First-principles data

When Ag1 Gd1 O1 [P4/nmm, #129] is calculated with MACE-MPA-0 (machine-learned potential), the lowest optical phonon at the zone centre (negative if imaginary) is 53.15 cm⁻¹.
When Al1 Ga1 Na2 O4 [I4̄, #82] is calculated with DFT (r2SCAN), the formation energy is -2.5 eV/atom.
We ran DFT (LDA) on B2 C2 Ca1 [Pnnm, #58] and found that its formation energy is -0.2 eV/atom.
We ran GFN1-xTB (tight binding) on VTiCN [R3m] (at 2.5 GPa) (remark: without LO-TO splitting) and found that its highest zone-center phonon is 573 cm-1.
We ran DFT-PBEsol on Ag1 Ni1 Te2 [R3̄m, #166] and found that its formation energy is -0.1 eV/atom.
We ran MACE-MPA-0 (machine-learned potential) on Hf3 In1 [Pm3̄n, #223] (under 6 GPa pressure) and found that its lowest optical phonon at the zone centre (negative if imaginary) is 76.96 cm⁻¹.
When antiperovskite Mn₃PtN [Pm3̄m, #221] is calculated with DFT (r2SCAN) (remark: not the ground state), the density is 9.873 g/cm³, the mean distance to the nearest neighbour is 2.153 Å, the lattice constant a is 3.977 Å and the mean distance from the Pt site to its 12 nearest neighbours is 2.812 Å. As measured, it has a = 3.969 Å (295 K).
We ran DFT (r2SCAN) on La1 Pd2 Y1 [Amm2, #38] and found that its lattice constant a is 4.640 Å, its lattice constant b is 3.839 Å, its lattice constant c is 10.75 Å, its density is 7.641 g/cm³ and its mean distance to the nearest neighbour is 2.972 Å.
We ran DFT-PBEsol on Fe1 Na1 S3 [R3̄, #148] (ε_biax = -2% in the (0001) plane) and found that its calculated band gap is 0.0 eV.
When Pb3 S1 Se2 Sn1 Te1 [Pmm2, #25] is calculated with DFT-PBEsol, the formation energy is -0.5 eV/atom.
We ran DFT (LDA) on Al1 Ga2 In2 P5 [R3m, #160] and found that its electron effective mass is 0.10 m_e.
We ran hybrid DFT (HSE06) on Bi2 O2 Se1 [I4/mmm, #139] and found that its volume is 18 Å³/atom. In experiments on it, the volume is 18.49 Å³/atom (diffraction).
We ran DFT (r2SCAN) on Ru1 Ta1 V3 W1 [Imm2, #44] and found that its density is 11.84 g/cm³, its mean distance to the nearest neighbour is 2.634 Å, its lattice constant a is 4.318 Å, its lattice constant b is 4.324 Å, its lattice constant c is 18.59 Å and its mean distance from Ta to its 14 nearest neighbours is 2.840 Å.
When La1 N2 O1 Ta1 [Pmc2₁, #26] is calculated with hybrid DFT (HSE06), the calculated smallest direct gap is 2.465 eV and the hole mass (harmonic mean over directions) is 1.294 m_e. In experiments on La1 N2 O1 Ta1 (alloy, Imma), the band gap is 2.0 eV (optical measurement).
When W2IrRu [P4/mmm] is calculated with DFT-PBEsol, the bulk modulus is 349 GPa.
We ran PET-MAD-S 1.6 (machine-learned potential) on Au5 Cu1 [P4/mmm, #123] and found that its lowest optical phonon at the zone centre (negative if imaginary) is 38.58 cm⁻¹.
We ran DFT (r2SCAN) on Na2 Sn1 Sr1 Te4 [I4̄2m, #121] and found that its volume is 33 Å³/atom.
We ran optB88-vdW on C1 Lu4 S2 [Cmmm, #65] and found that its volume is 21 Å³/atom.
When Al1 Ga1 Sb2 [P2/m, #10] is calculated with PET-OMAD-S (machine-learned potential) (remark: without LO-TO splitting), the highest zone-center phonon is 369 cm-1.
We ran WC on Ni1 Ru2 W1 [P4/mmm, #123] ([001] axis strained uniaxially by +1%) and found that its density of states within about 0.2 eV of the Fermi level is 0.614 states/eV per atom and its mean Fermi velocity is 4.448 10⁵ m/s.
We ran DFT-PBEsol on Br6 K1 Sn2 Tl1 [R3, #146] and found that its hole mass (harmonic mean over directions) is 0.228 m_e, its shear modulus (Hill average) is 4.30 GPa, its Young's modulus (Hill average) is 11.99 GPa, its highest zone-centre vibration of the computed cell is 149.2 cm⁻¹, its energy of mixing from TlSnBr3 and KSnBr3 in the R3c structure is -0.094 meV/atom and its Poisson's ratio (Hill average) is 0.394.
When As1 La1 N1 Ru1 [P4/nmm, #129] is calculated with PET-OMat-S (machine-learned potential), the bulk modulus is 139 GPa.
When Bi1 Cs2 Li4 Sb1 [Pmm2, #25] is calculated with LDA (VWN) (remark: doubtful), the hole mass (harmonic mean over directions) is 0.252 m_e.
We ran PET-OMat-S (machine-learned potential) on LaRhGe [P4/nmm] and found that its shear modulus (Hill average) is 35.50 GPa, its Young's modulus (Hill average) is 90.59 GPa, its elastic constant C11 is 142.7 GPa, its elastic constant C12 is 52.43 GPa, its elastic constant C13 is 40.15 GPa and its elastic constant C33 is 82.08 GPa.